Calculated properties

compound; space group; theory; volume [Å³/atom]; experimental value
HfAl2; I41/amd; r2SCAN; 17; -
monoclinic CaC₂-III; -; r2SCANh; 16; CaC2 (P-1): volume = 16.32 Å³/atom (diffraction)
La4 O1 Sb2; I4/mmm; r2SCAN+rVV10; 29; -
Al1 Co3 Fe5 Zr3; R3m; r2SCAN; 14; -
Zr15Co13Bi15; Imm2; r2SCAN; 20; -
Al6 Cs1 K1 N4 O4; I4̄2d; r2SCAN+rVV10; 12; -
Sc15N17; I4mm; r2SCAN+rVV10; 11; -
B1 Cs1 K2 S5 Sn1; C2/c; r2SCAN+rVV10; 28; -
Al4 Co3 Cu1; Im3̄m; r2SCAN; 12; -
Hf3 N16 Na4 Ti9; Pm; r2SCAN; 11; -
F2 H1 O1 Tl1; C2; r2SCAN+rVV10; 12; -
Ge2 Se3; R3̄m; r2SCAN+rVV10; 22; -
Ag1 Al1 Se4 Zn2; I4̄2m; HSE06; 24; -
Mo3 O22 V4 W1; P1; r2SCAN; 14; -
Ge23 Sn8 Tc1 Te32; Cm; r2SCAN+rVV10; 29; -
Cd1 K2 O6 Os1; Fm3̄m; r2SCAN; 14; -